Simulation summary

Sb3Se2 [I4/mmm]
functional: HSE06
density of states within about 0.2 eV of the Fermi level: 0.453 states/eV per atom

CaZnAsCl [R-3m]
functional: LDA
volume: 21 Å³/atom

MoCoPt₂ [Cmcm, #63]
functional: r2SCAN
energy of formation: -0.2 eV/atom

Zn₄Si [Cmmm, #65]
functional: r2SCAN
computed band gap: 0.0 eV

LaCuGa2 [R-3m]
functional: r2SCAN
density: 6.823 g/cm³
mean distance to the nearest neighbour: 2.676 Å
lattice constant a: 4.182 Å
lattice constant c: 16.48 Å
mean distance from the Cu site to its 6 nearest neighbours: 2.512 Å

CoAg₄Sn [C2/m, #12]
functional: LDA
density of states within about 0.2 eV of the Fermi level: 0.913 states/eV per atom
spin polarisation near the Fermi level: -58.84 %
largest spin moment on one atom: 1.384 μB

HfIrAgSn [I4̄m2, #119]
functional: PBEsol
energy of formation: -0.4 eV/atom

tetragonal platinum(II) sulfide
functional: PBEsol
volume: 18 Å³/atom
observed: volume 18.36 Å³/atom (diffraction)

Ca₂Rh₃Zn [R3̄m, #166]
functional: r2SCAN
lattice constant a: 5.432 Å
lattice constant c: 12.42 Å
density: 7.131 g/cm³
mean distance to the nearest neighbour: 2.739 Å

Rb2K2HgP2 [R-3m]
functional: HLE17
hole mass (harmonic mean over directions): 2.515 m_e

Cr₂MoVN₄ [P3m1, #156]
functional: HSEsol+SOC
computed band gap: 0.0 eV

SrRh₂B₂N [I4/mmm, #139]
functional: r2SCAN
phonon-limited resistivity at 300 K: 14 μΩ cm

Mg6Ga2N [Fm-3m]
functional: HSE06
volume: 18 Å³/atom

BeTe (beryllium telluride) [P4₂/mnm, #136]
functional: HSE03
computed band gap: 2.5 eV
observed: BeTe (zinc blende, F-43m): band gap 2.8 eV (300 K, indirect, optical reflection)

SnGeSi₂O₈ [Cmm2, #35]
functional: r2SCAN
energy of formation: -2.3 eV/atom

Ga₄AlBN₆ [R3, #146], at 8 GPa
functional: r2SCAN
remark: without LO-TO splitting
top optical phonon: 833 cm-1

KAg₃SnSe₄ [P4̄3m, #215]
functional: GAM
volume: 36 Å³/atom

NiAs-type chromium(II) sulfide, at the lattice parameters of NbS
functional: r2SCAN
density of states within about 0.2 eV of the Fermi level: 0.492 states/eV per atom
mean Fermi velocity: 3.161 10⁵ m/s
spin polarisation near the Fermi level: 40.03 %
largest spin moment on one atom: 3.631 μB
observed: unstrained CrS (monoclinic, C2/c): ordered moment 3.4 μB (for Cr, neutron diffraction)

KNaLi₂Be₄P₄ [C2/m, #12]
functional: PBEsol
volume: 16 Å³/atom

Pt₇Ni [Fm3̄m, #225]
functional: PBEsol+SOC
density of states within about 0.2 eV of the Fermi level: 1.611 states/eV per atom
largest spin moment on one atom: 0.777 μB
largest orbital moment on one atom, in size: 0.052 μB

NaGaSnO₄ [I4̄, #82]
functional: PET-OMAD-S (machine-learned potential)
elastic constant C44: 18.56 GPa
Poisson's ratio (Hill average): 0.319
longitudinal speed of sound in a polycrystal: 3.835 km/s
transverse speed of sound in a polycrystal: 1.978 km/s
elastic Debye temperature: 261.8 K

β-beryllium oxide, +1.5% [100] uniaxial strain
functional: LDA
computed smallest direct gap: 7.355 eV
observed: unstrained BeO (wurtzite, P63mc): band gap 10.6 eV

VAu₄ [I4/mmm, #139]
functional: LDA (VWN)
density of states within about 0.2 eV of the Fermi level: 0.650 states/eV per atom

LuMgNO [P4/mmm, #123], at the lattice parameters of LuFeNO
functional: HSE06
computed smallest direct gap: 2.252 eV